Simulation summary

spinel Cr₂FeO₄ was studied in DFT (r2SCAN), where its cohesive energy equals 5.43 eV per atom.

ThOTe [P4/nmm] was studied in HSEsol, where its theoretical band gap equals 0.6 eV. Experimentally, ThOTe (P4/nmm) has an optical gap of 1.45 eV (at an unstated temperature, by optical absorption, on a single crystal).